formula & space group & system & functional & remark & result & experiment \\
\hline
Mo2SSe2Te & P3m1 & - & HSE06 hybrid DFT & - & calculated widest gap near the Fermi level 0.822 eV; calculated gap between filled and empty levels 0.822 eV & - \\
FeNi$_2$ & I4/mmm & (110) surface plane, 8.9 Å thin film & DFT (PBE) & - & work function 4.63 eV & - \\
rutile IrO$_2$ & - & Br atom occupying an O lattice site, 1 out of 16 & DFT (PBE) & - & substitution energy 4.21 eV & - \\
ordered InSe$_{0.5}$S$_{0.5}$ & P-3m1 & - & DFT-LDA & - & calculated smallest direct gap 0.356 eV & - \\
NaTl-type LiZn & Fd-3m & (111) surface, 7.0 Å film & DFT (PBE) & - & surface energy 0.86 J/m² & - \\
Hg3ZnTe4 & P-43m & - & DFT-LDA & - & calculated gap between filled and empty levels 0.000 eV & - \\
Al$_2$Si$_2$Sr & P-3m1 & neutral vacancy on the Sr sublattice, simulation box of 30 atoms & r2SCAN meta-GGA & - & mean outward shift of the defect site's first shell of neighbours -0.025 Å; largest shift of a host atom 0.036 Å & - \\
CsRb4Ca2As3 & I4/mmm & - & PET-OMat-S (machine-learned potential) & - & volume 38.1 Å³ per atom & - \\
GaN$_6$Sc$_5$ & C2/m & Sn atom occupying a Sc lattice site (site 1 of 3), 1 out of 10 & DFT (PBEsol) & - & lattice constant a 16.25 Å; lattice constant b 3.137 Å; lattice constant c 5.442 Å; mean distance from the doped site to its 6 nearest neighbours 2.220 Å; change in volume per atom 0.389 % & - \\
Laves phase Cu$_3$Mg$_2$Si & - & - & r2SCAN meta-GGA & - & energy of formation -0.25 eV per atom & - \\
ScInGe2O7 & C2 & - & MACE-MPA-0 (machine-learned potential) & - & bulk modulus 134 GPa & - \\
Cr$_2$Si$_6$W & C222 & (001) surface plane, 6.4 Å thin film & DFT (PBE) & doubtful & work function 4.37 eV & - \\
Hf$_8$N$_5$ & P-4m2 & P atom occupying a N lattice site (site 3 of 4), 1 out of 10 & DFT (PBEsol) & - & substitution energy 3.30 eV & - \\
W2Mo & Cmme & (110) surface, 5.1 Å film & EAM (force field) & - & surface energy 2.85 J/m² & - \\
La2MnGa6 & - & (111) film, about 10 Å thick (on the ordered crystal's own axes), with Al for the outermost Ga & DFT (PBEsol) & - & density of states within about 0.2 eV of the Fermi level 0.602 states/eV per atom; spin polarisation near the Fermi level 3.67 %; largest spin moment on one atom 2.303 μB & - \\
HfO2 & P42/nmc & - & DFT-LDA & doubtful: it includes the strain energy of another functional's geometry & energy of formation -3.85 eV per atom & HfO2 (phase not stated): formation enthalpy = -1113.7 kJ/mol \\
MgNi & Pm-3m & (110) surface plane, 6.4 Å thin film & r2SCAN+rVV10 & doubtful: it includes the strain energy of another functional's geometry & surface energy 1.59 J/m² & - \\
BaNiS2 & P4/nmm & - & DFT (PBE) & - & calculated band gap 0.00 eV & - \\
AlAs$_2$Ga$_2$Sb & Imm2 & - & DFT (PBE) & - & lattice constant a 4.190 Å; lattice constant b 12.53 Å; lattice constant c 5.903 Å; density 4.695 g/cm³; mean distance to the nearest neighbour 2.520 Å; shortest distance between two atoms 2.491 Å & - \\
ordered Sc$_{0.8}$Al$_{0.2}$N & C2/m & (100) surface plane, 4.5 Å thin film & r2SCAN meta-GGA & - & work function 3.55 eV & - \\
NbO$_8$Ti$_3$ & Cmmm & - & SCAN & - & density of states within about 0.4 eV of the Fermi level 0.504 states/eV per atom & - \\
Sn3GeSi8 & P1 & - & r2SCAN meta-GGA & doubtful: it includes the strain energy of another functional's geometry & energy of formation 0.09 eV per atom & - \\
GeBi4Te7 & P-3m1 & - & rev-vdW-DF2 & - & calculated widest gap near the Fermi level 0.374 eV; calculated gap between filled and empty levels 0.374 eV & band gap = 0.22 eV (0 K, intrinsic conductivity against temperature) \\
marcasite-type FeSe$_2$ & - & (100) surface plane, 21.2 Å thin film & MACE-MPA-0 (machine-learned potential) & - & surface energy 1.16 J/m² & - \\